Computed values

bcc Li was studied in r²SCAN+D3(BJ), where its volume equals 20.3 Å³ per atom. As measured, it has a volume of 21.63 Å³/atom (293 K, diffraction).
Within PBE, TiTaRu2 [P4/mmm, no. 123] (external pressure of 2 GPa) is found to have a volume of 15.1 Å³ per atom.
SnHgSeTe [Pm, no. 6] was studied in rVV10, where its volume equals 29.4 Å³ per atom.
Within r²SCAN+rVV10, ordered Sc0.6In0.2Ga0.2N [R3m, no. 160] is found to have a volume of 11.2 Å³ per atom.
MgSeO4 [Cmcm, no. 63] was studied in MACE-MPA-0 (machine-learned potential), where its volume equals 12.8 Å³ per atom.
Within PBEsol, NbP [F-43m, no. 216] is found to have a volume of 21.1 Å³ per atom.
1T-PtSe2 was studied in PBE+D3(BJ), where its volume equals 19.8 Å³ per atom. Experiment gives PtSe2 (P-3m1) a volume of 20.18 Å³/atom (diffraction).
Within PBEsol, ordered Sr0.5Ca0.5RuO3 [Imm2, no. 44] is found to have a volume of 11.6 Å³ per atom.
Hf3Nb2Mo3N8 [Pm, no. 6] (+1.5% strain applied along the [100] axis) was studied in PET-OMat-S (machine-learned potential), where its volume equals 11.2 Å³ per atom.
ordered Hf0.5Zr0.5SSe [P-3m1, no. 164] ((0001)-plane biaxial strain: -1%) was studied in PBE+D3(BJ), where its volume equals 22.6 Å³ per atom.
Within PBEsol, ordered Ta1.5Nb0.5O5 [Pm, no. 6] ((001)-plane biaxial strain: -3.6%) is found to have a volume of 13.3 Å³ per atom.
Within CHGNet 0.3.0 (machine-learned potential), HfCo2Si [P4/mmm, no. 123] (-0.5% strain applied along the [110] axis) (remark: doubtful: it relaxed to a cell whose proportions differ from the given one's by over 8%) is found to have a volume of 13.2 Å³ per atom.
Within LDA, AgZn2InSe4 [Pm, no. 6] is found to have a volume of 24.0 Å³ per atom.
Within PBE, ordered Mg0.25Cd0.25Zn0.5O [P3m1, no. 156] ((11-20)-plane biaxial strain: +2.25%) is found to have a volume of 13.7 Å³ per atom.
HfZrSe2Te2 [P-3m1] (+1.5% biaxial strain in the (0001) plane) was studied in r²SCAN+D3(BJ), where its volume equals 28.6 Å³ per atom.
PdNiGeSi [Pmn21] (-2% biaxial strain in the (001) plane) was studied in PBEsol, where its volume equals 13.7 Å³ per atom.
Pb4C3Ge [P-43m, no. 215] was studied in PBE, where its volume equals 22.5 Å³ per atom.
Within rev-vdW-DF2, B3PAs2 [Imm2, no. 44] ((100)-plane biaxial strain: +0.8%) is found to have a volume of 13.4 Å³ per atom.
Pb2GeS2Se [P3m1, no. 156] was studied in PET-OMAD-S (machine-learned potential), where its volume equals 24.3 Å³ per atom.
OsIrSe4 [P2/m, no. 10] was studied in LDA, where its volume equals 19.7 Å³ per atom.
Te2Ta2O9 [Fdd2, no. 43] was studied in PBEsol, where its volume equals 13.8 Å³ per atom. In experiments on Te2Ta2O9 (P21/c), the volume is 14.55 Å³/atom (diffraction).
Within GFN1-xTB (tight binding), hcp Cu [P63/mmc] is found to have a volume of 14.0 Å³ per atom. As measured, Cu (Fm-3m) has a volume of 11.49 Å³/atom (180 K, diffraction).
B2NP [P-3m1, no. 164] (external pressure of 2 GPa) was studied in r²SCAN+rVV10, where its volume equals 10.3 Å³ per atom.
Within PET-OMAD-S (machine-learned potential), Ti3CN2 [C2/c, no. 15] is found to have a volume of 9.5 Å³ per atom.
LiInO2 [I41/amd] was studied in PET-OMAD-S (machine-learned potential), where its volume equals 10.9 Å³ per atom.
tetragonal BaTiO3 [P4mm, no. 99] was studied in r2SCAN, where its volume equals 12.9 Å³ per atom. As measured, BaTiO3 (P4mm) has a volume of 12.85 Å³/atom (diffraction).
BaSrTi2O6 [P4/mmm] was studied in PBEsol, where its volume equals 12.2 Å³ per atom.
SiTeO4 [Cmmm, no. 65] was studied in PET-OMat-S (machine-learned potential), where its volume equals 11.2 Å³ per atom.
ZnS [P63mc, no. 186] ((0001)-plane biaxial strain: +0.8%) was studied in PET-MAD-S 1.6+D3(BJ) (machine-learned potential), where its volume equals 19.5 Å³ per atom. As measured, unstrained ZnS (16-layer polytype, P63mc) has a volume of 19.78 Å³/atom (diffraction).
Within PBEsol, cubic Cs3Sb [Fm-3m, no. 225] (+1.2% strain applied along the [110] axis) is found to have a volume of 46.4 Å³ per atom.
Within MACE-MPA-0 (machine-learned potential), GdCo4B4 [P42/nmc] (+2.4% uniaxial strain along [110]) is found to have a volume of 9.9 Å³ per atom.
B1 AlN was studied in SCAN, where its volume equals 8.2 Å³ per atom. As measured, AlN (P63mc) has a volume of 10.43 Å³/atom (diffraction).